Calculated properties

| Crystal | Symmetry | Case | Theory | Remark | Result | experiment |
|---|---|---|---|---|---|---|
| ordered W0.5Mo0.5O3 | P4cc | -1.6% (001) biaxial strain | DFT (PBEsol) | - | E_strain 3.380 meV atom⁻¹; avg. in-plane stress (+ = tension) -2.673 GPa | - |
| CdHgZnTe3 | P3m1 | - | PET-OMAD-S (machine-learned potential) | - | lowest ω_opt(Γ) (< 0 if imaginary) 20.13 cm-1 | - |
| ScSn2BiO6 | Imm2 | -4.5% (001) biaxial strain | PET-OMat-S+D3(BJ) (machine-learned potential) | - | E_strain 38.55 meV atom⁻¹; avg. in-plane stress (+ = tension) -8.775 GPa | - |
| KAuO2 | Cmcm | - | HSE06@PBE | - | calculated smallest direct gap 3.648 eV | - |
| MgSnTa2O8 | Amm2 | - | DFT (PBE) | - | unit cell dimension a 6.360 Å; b lattice parameter 5.680 Å; c-axis lattice parameter 9.383 Å; density ρ 6.200 g/cc; mean NN distance 1.931 Å; shortest Ta–neighbor distance in the first coordination shell 1.838 Å | - |
| hcp Cu | P6_3/mmc | - | SevenNet-l3i5 (machine-learned potential) | - | lowest ω_opt(Γ) (< 0 if imaginary) 99.31 cm-1 | - |
| Hf3Si3N8 | C2 | - | DFT (PBEsol) | - | volume 11.5 Å3/atom | - |
| ottemannite Sn2S3 | - | +3% equibiaxial strain in (010), other strain components zero | DFT-LDA | doubtful | electron effective mass m* 0.68 m₀ | - |
| VPdSi | P-62m | - | PET-OMat-S (machine-learned potential) | not the ground state | c44 103.2 GPa; Voigt-Reuss-Hill Poisson ratio ν_VRH 0.307; speed of sound (longitudinal, polycrystalline) 5.896 km/s; transverse sound velocity vt of the polycrystalline aggregate 3.112 km/s; Debye temperature from elastic wave velocities 426.6 K | - |
| TaO2 | P6_3/mmc | - | SevenNet-l3i5 (machine-learned potential) | doubtful: it includes the strain energy of another functional's geometry | formation energy from the elements -2.26 eV per atom | - |
| LaIrGe3 | I4mm | -1% (001) biaxial strain | r2SCAN+rVV10 | - | calculated E_gap 0.00 eV | unstrained LaIrGe3 (I4mm): band gap = 0 eV (a metal, no gap) |
| ScSbSe2Te | R3m | - | DFT-LDA | doubtful | density of electronic states g(E) within roughly 0.2 eV on either side of the Fermi level 0.124 states/eV per atom | - |
| GaSn2N | P6_3/mmc | - | WC | doubtful: the k-mesh, or the interpolation on it, may be too coarse | density of electronic states g(E) within roughly 0.2 eV on either side of the Fermi level 0.385 states/eV per atom | - |
| MnFeCo3Ni3 | P-4m2 | +2% (001) biaxial strain | DFT (PBE) | - | volume 11.3 Å3/atom | - |
| CaLa2HfZn4 | R-3m | +2% [0001] uniaxial strain | DFT (PBE) | - | density of electronic states g(E) within roughly 0.2 eV on either side of the Fermi level 0.976 states/eV per atom; E_strain 2.431 meV atom⁻¹; uniaxial stress (tension positive) 1.549 GPa | - |
| SbGaPAs | P3m1 | - | PET-OMat-S (machine-learned potential) | - | formation energy from the elements -0.01 eV per atom | - |